Simulation summary

- AlB2-type VB2 [P6/mmm], Mn substituting for V, 1 in 8: r²SCAN+rVV10 electronic density of states near the Fermi level (within about 0.4 eV) 0.367 states/eV per atom, spin polarisation near the Fermi level 2.78 %, total spin moment per cell 4.104 μB, largest local spin magnetic moment μ_spin 2.869 μB
- Ti2SiGeO8 [Immm]: DFT-r2SCAN calculated band gap 1.62 eV
- rock-salt rubidium hydride [Fm-3m], (110) surface, 10.5 Å film: HSE06@PBE calculated band gap 3.09 eV; vs experiment: bulk RbH (Fm-3m): optical gap = 4.91 eV (at an unstated temperature, by optical transmission)
- SnSi4C5 [P3m1]: PBEsol+D3 calculated largest energy gap near the Fermi level 0.759 eV, calculated energy gap between occupied and unoccupied states 0.759 eV
- LaSc3N4 [Cmmm], neutral V_N (next to 2 La and 4 Sc), 32-atom cell, from the pure elements: MACE-MPA-0+D3(BJ) (machine-learned potential) formation energy 2.10 eV
- InPS4 [C2], under +0.75% of biaxial strain in the (100) plane: HSE06@PBE calculated largest energy gap near the Fermi level 3.336 eV, calculated energy gap between occupied and unoccupied states 3.336 eV; vs experiment: unstrained InPS4 (I-4): band gap = 3.44 eV
- hexagonal cadmium(II) telluride, (11-20) surface, 9.2 Å film: PBE+D3(BJ) electron affinity χ 3.70 eV; vs experiment: CdTe (zinc blende, F-43m): electron affinity = 4.28 eV (300 K)
- HfPtSe4 [P-3m1], Sb_Se (next to 3 Pt), 25% Sb: LDA+SOC electronic density of states near the Fermi level (within about 0.4 eV) 0.443 states/eV per atom
- Na3SbSe3 [P213], neutral Se-on-Sb antisite, 28-atom cell: DFT-PBE total spin moment per cell 0.998 μB, largest local spin magnetic moment μ_spin 0.177 μB
- ZnGeN2 [P3m1], C substituting for N (next to 1 Ge and 3 Zn), 1 in 18: r²SCAN+rVV10 total spin moment per cell 0.926 μB, largest local spin magnetic moment μ_spin 0.215 μB
- TiCrP [P-62m], (10-10) surface, 22.2 Å film: DFT-r2SCAN (remark: doubtful: it includes the strain energy of another functional's geometry) γ_surf 2.65 J m-2
- InGaAl2O6 [Cm]: DFT-PBE mean atomic volume 11.2 A^3/atom
- MnPtSeS3, nanosheet: HSEsol (remark: doubtful) electron affinity χ 5.62 eV
- KNi2Se2 [I4/mmm]: rSCAN electronic density of states near the Fermi level (within about 0.2 eV) 1.042 states/eV per atom
- GaAl3B2As5P [Cm]: r²SCAN+rVV10 average electron effective mass 0.29 m0
- HfZr2CN2 [Immm], (001) surface, 4.9 Å film: DFT-PBE WF 2.59 eV